Calculated properties

Task: estimate the DFT (PBEsol) result for the point defect In_Ge in CaNiGe [P4/nmm, No. 129] (1 in 8).
Answer: substitution energy 0.83 eV

Q: What does rev-vdW-DF2 give for MoRu₄Ni₃ [Pmm2, No. 25]?
A: The density of states within about 0.4 eV of the Fermi level is 1.173 states/eV per atom.

Q: What does DFT (PBEsol) give for the point defect Te_Br (site 2 of 2) in RbK₂SbBr₆ [R3, No. 146] (1 in 18)?
A: The net spin moment of the cell is 1 μB and the largest spin moment on one atom is 0.480 μB.

Task: estimate the HSEsol result for the LiMgBN₂ (100) surface [I4̄m2, No. 119] (15.1 Å film).
Answer: calculated smallest direct gap 3.642 eV

Task: estimate the r2SCAN meta-GGA result for Cd substituting for Al in Ta4AlC3 [P63/mmc] (16.7% Cd).
Answer: lattice constant a 3.125 Å, lattice constant c 24.32 Å, mean distance from the doped site to its 12 nearest neighbours 3.035 Å and change in volume per atom 0.642 %

Q: What does HSE06 hybrid DFT give for the (010) surface of Ga2SeTe2 [Cc] (10.5 Å film)?
A: The calculated band gap is 1.45 eV.
Measurements on bulk Ga2SeTe2 (defect zincblende, vacancies without long-range order, F-43m) find a band gap of 1.27 eV (optical transmission and reflectance).

Q: What does HSE06+D3(BJ) give for a sheet of ZrBrCl [R3m] (4 layers)?
A: The calculated smallest direct gap is 1.045 eV and the hole mass (harmonic mean over directions) is 0.405 m_e.

Task: estimate the DFT (PBEsol) result for Ta₄Co₃IrGe₄ [R3m, No. 160].
Answer: volume 16.5 Å³/atom

Task: estimate the r2SCAN meta-GGA result for the (100) surface of Cd2ZnS2Te [Imm2] (8.3 Å film).
Answer: surface energy 0.31 J/m2

Q: What does HSE06 hybrid DFT give for Cs₂CoS₂F [P3̄m1, No. 164]?
A: The volume is 22.1 Å³/atom.

Task: estimate the TM result for the point defect Cd_Mg in Mg₃RhPd₂Ga₃ [P6̄2m, No. 189] (1 in 9) (remark: doubtful: it includes the strain energy of another functional's geometry).
Answer: substitution energy 0.51 eV

Task: estimate the r2SCAN meta-GGA result for the point defect In_Zn in HfCuZn [P31m, No. 157] (1 in 9).
Answer: density of states within about 0.4 eV of the Fermi level 0.515 states/eV per atom

Task: estimate the optPBE-vdW result for the B20 nickel monosilicide (001) surface [P2₁3, No. 198] (6.7 Å film).
Answer: work function 4.81 eV
In the lab, NiSi (Pnma) shows a work function of 4.84 eV.

Q: What does r2SCAN meta-GGA give for Pb₃Se₂S [Cmcm, No. 63]?
A: The mean distance from Se to its 6 nearest neighbours is 3.094 Å.

Task: estimate the r2SCAN meta-GGA result for the (001) surface of CaPtSi [P213] (9.5 Å film).
Answer: work function 3.80 eV

Q: What does r2SCAN meta-GGA give for the point defect Nb_Hf in HfCo₄Al₃ [P4/mmm, No. 123] (1 in 4)?
A: The density of states within about 0.4 eV of the Fermi level is 0.401 states/eV per atom, the spin polarisation near the Fermi level is 48.41 %, the net spin moment of the cell is 6.576 μB and the largest spin moment on one atom is 0.620 μB.

Q: What does DFT (PBEsol) give for Ti₈MnWCo₂ [C2/m, No. 12]?
A: The formation energy is -0.16 eV/atom.

Task: estimate the r2SCAN meta-GGA result for the point defect Fe_Cu (site 3 of 3) in Ti₃Cu₄Al [Pmm2, No. 25] (1 in 16).
Answer: density of states within about 0.4 eV of the Fermi level 0.673 states/eV per atom, spin polarisation near the Fermi level -4.56 %, net spin moment of the cell 1.985 μB and largest spin moment on one atom 2.326 μB

Q: What does r²SCAN+D3(BJ) give for the (010) surface of Ga5PAs3Sb [Imm2] (6.1 Å film)?
A: The ionization potential is 4.92 eV.

Task: estimate the DFT (PBEsol) result for Nb substituting for Ti in TiVMo2O6 [R3] (1 in 4) (remark: doubtful: the cell isn't fully relaxed).
Answer: substitution energy 0.99 eV

Task: estimate the SevenNet-0 (machine-learned potential) result for the point defect Va_Ni⁰ in CeNiB₄ [I4/mmm, No. 139] (24-atom cell, from the pure elements).
Answer: formation energy 1.39 eV

Q: What does DFT-LDA give for a two-dimensional crystal of PtSSe [P3̄m1, No. 164] (4 layers)?
A: The calculated smallest direct gap is 0.782 eV.

Q: What does PET-MAD-S 1.6 (machine-learned potential) give for the point defect Va_F⁰ (site 2 of 3) in PtInF₆ [P1̄, No. 2] (32-atom cell, from the pure elements)?
A: The formation energy is 2.04 eV.

Task: estimate the SevenNet-l3i5 (machine-learned potential) result for TaW7As8 [Cm].
Answer: formation energy -0.08 eV/atom

Task: estimate the DFT (PBEsol) result for the point defect Hg_Ga in Y₂Co₂Ga [C2/m, No. 12] (1 in 6) (remark: doubtful).
Answer: net spin moment of the cell 3.187 μB

Q: What does MS-B86bl give for the point defect Bi_P in zinc-blende gallium phosphide [F4̄3m, No. 216] (1 in 16) (remark: doubtful: it includes the strain energy of another functional's geometry)?
A: The substitution energy is 1.71 eV.

Task: estimate the DFT (PBEsol) result for Ba2Sr2Zn [I4/mmm].
Answer: bulk modulus 15 GPa

Q: What does r2SCAN meta-GGA give for the MgYAl₄ (101̄0) surface [P3̄m1, No. 164] (4.8 Å film) (remark: doubtful)?
A: The density of states within about 0.2 eV of the Fermi level is 0.494 states/eV per atom.

Task: estimate the PET-MAD-S 1.6 (machine-learned potential) result for Sr4HgPb2 [R-3m].
Answer: formation energy -0.71 eV/atom

Q: What does M05 give for ordered Ga₀.₇₅Al₀.₂₅P₀.₇₅As₀.₂₅ [Pmm2, No. 25]?
A: The calculated widest gap near the Fermi level is 2.949 eV and the calculated gap between filled and empty levels is 2.949 eV.

Task: estimate the PBEsol+DMFT result for CsCl-type nickel monoaluminide.
Answer: largest lasting moment of a d shell in the paramagnet 0.048 μB, largest instantaneous moment of a d shell 0.929 μB and mass enhancement of the quasiparticles 1.155

Q: What does r2SCAN meta-GGA give for V₃CuAg [Fmm2, No. 42]?
A: The density is 7.867 g/cm³, the mean distance to the nearest neighbour is 2.568 Å, the mean distance from Cu to its 14 nearest neighbours is 2.793 Å and the mean distance from Ag to its 14 nearest neighbours is 2.844 Å.